formula & symmetry & system & experiment & functional & remark & result \\
\hline
GeZr3C3Sn & Amm2 & - & - & PET-MAD-S 1.6 (machine-learned potential) & - & lowest q = 0 optical phonon frequency ν_opt (minus sign if imaginary) 58.25 1/cm \\
Bi2ClLuO4 & P4/mmm, tetragonal & - & - & r2SCAN & - & formation energy -2.21 eV per atom \\
Hg3SSe2 & Cc, monoclinic & - & - & r2SCAN & - & cell volume per atom 28.3 A^3/atom \\
GaPdRuZn & F-43m, cubic & - & - & PBEsol & - & C44 105.7 GPa; direction-averaged ωp 5.478 eV; (ρλ)_avg over directions 11.78 10⁻¹⁶ Ω m²; Poisson's ratio (Voigt–Reuss–Hill average) 0.310; longitudinal sound speed in the polycrystalline material 5.452 km s⁻¹; transverse wave speed cT in a polycrystalline solid 2.861 km s⁻¹ \\
Ge5Si7 & P3m1 & - & - & PBEsol & - & transverse wave speed cT in a polycrystalline solid 3.967 km s⁻¹; ΘD (elastic) 473.0 K \\
AgCr2O8Sc & I-4m2, tetragonal & 2.5 GPa & - & PET-OMat-S (machine-learned potential) & - & cell volume per atom 12.5 A^3/atom \\
BiCl6Li2Na & R3, rhombohedral & - & - & HSE06 & without LO-TO splitting & maximum zone-center phonon frequency (no LO-TO splitting) 273 1/cm \\
MgZnSe2 & P3m1 & - & - & r2SCAN & - & hole effective mass mh* harmonically averaged over directions 0.425 m0 \\
K3Sc2AlSb3H3 & R3 & - & - & MS1 & doubtful & hole effective mass mh* harmonically averaged over directions 3.432 m0 \\
Ag4LaMg2 & I4/mmm, tetragonal & - & - & PET-OMAD-S (machine-learned potential) & - & formation energy -0.26 eV per atom \\
In2O5Sr2 & P4/mmm, tetragonal & - & - & PBEsol & doubtful & average electronic part of the relative permittivity 4.890; directionally averaged long-wavelength refractive index 2.211 \\
MgNiO2 & Pmmm, orthorhombic & - & - & N12 & - & cell volume per atom 8.8 A^3/atom \\
CoIn2 & I4/mcm, tetragonal & - & - & PBEsol+DMFT & - & largest paramagnetic-state d-shell local moment at long times 0.230 μB; largest unscreened (instantaneous) d-shell local moment 1.401 μB; quasi-particle mass in units of the bare band mass 1.399 \\
AlO4W & C2/m, monoclinic & - & - & r2SCAN & - & minimum distance from W to any other atom 1.912 Å \\
AuIn2 & Fm-3m, cubic & uniaxially strained by +0.75% along [110] & unstrained AuIn2 (Fm-3m): volume 22.91 Å³/atom (diffraction) & optB88-vdW & - & cell volume per atom 25.4 A^3/atom \\
InGa2Al & P4/mmm & - & - & OFR2 & - & cell volume per atom 19.2 A^3/atom \\
N2TaY & R-3m, rhombohedral & - & - & PBEsol & - & average DOS within approximately ±0.2 eV of the Fermi level 0.332 states/eV per atom; average vF 6.494 10⁵ m/s; Hill shear modulus 151.0 GPa; Hill Young's modulus EH 378.9 GPa; C11 440.4 GPa; C12 142.1 GPa \\
ordered HgS0.75Se0.25 & I4/mmm, tetragonal & - & - & HSE06 & - & formation energy -0.03 eV per atom \\
AgLaLi2P2 & P-3m1, trigonal & - & - & HSE06 & - & density 4.933 g/cm3; average nearest-neighbour interatomic distance 2.656 Å; lattice parameter a 4.270 Å; unit-cell parameter c 6.879 Å; average distance from the Ag site to its 12 nearest neighbors 2.815 Å \\
ordered HgS0.2Se0.8 & R3m, rhombohedral & - & - & Stillinger-Weber (force field) & - & C44 17.82 GPa; Poisson's ratio (Voigt–Reuss–Hill average) 0.339; longitudinal sound speed in the polycrystalline material 3.150 km s⁻¹; transverse wave speed cT in a polycrystalline solid 1.556 km s⁻¹; ΘD (elastic) 172.3 K \\
lithium calcium borate & P-1, triclinic & - & - & r2SCAN+D3(BJ)-ATM & - & average electronic part of the relative permittivity 2.739; directionally averaged long-wavelength refractive index 1.655 \\
PtS2Se2Ti & C2/m, monoclinic & - & - & rVV10 & - & bulk elastic modulus 38 GPa \\
F6O2Rh & P-1, triclinic & 2 GPa & - & r2SCAN+D3(BJ) & - & lowest q = 0 optical phonon frequency ν_opt (minus sign if imaginary) 68.28 1/cm \\
Ta2ZrMoP4 & P3m1 & - & - & LDA & - & cell volume per atom 15.5 A^3/atom \\
Ti2GaB6 & R-3m & - & - & PET-OMat-S (machine-learned potential) & without LO-TO splitting & maximum zone-center phonon frequency (no LO-TO splitting) 917 1/cm \\
ordered In0.25Al0.75As0.25Sb0.75 & Cm, monoclinic & - & - & WC & - & effective mass of electrons 0.08 m0 \\
Pd4ScZn6Zr & I4mm, tetragonal & - & - & N12 & - & cell volume per atom 15.4 A^3/atom \\
CuIr2Sc4 & R-3m, rhombohedral & - & - & LDA & - & average DOS within approximately ±0.2 eV of the Fermi level 0.660 states/eV per atom \\
Cu4RuTi & F-43m, cubic & - & - & HSE06 & - & average DOS within approximately ±0.2 eV of the Fermi level 0.665 states/eV per atom \\
zinc hexafluorozirconate & R-3, rhombohedral & uniaxially strained by -1.6% along [0001] & - & PBEsol & - & calculated smallest direct gap 6.284 eV \\
Cu3Te2 & P4mm, tetragonal & - & - & HSEsol+SOC & - & cell volume per atom 19.1 A^3/atom \\
HfRuSi & Pnma, orthorhombic & - & - & r2SCAN & - & cell volume per atom 15.7 A^3/atom \\